Computed values

formula & theory & volume per atom [A^3/atom] & experiment \\
\hline
L12 MnPt$_{3}$ & AM05 & 14.4 & volume = 14.83 Å³/atom (diffraction) \\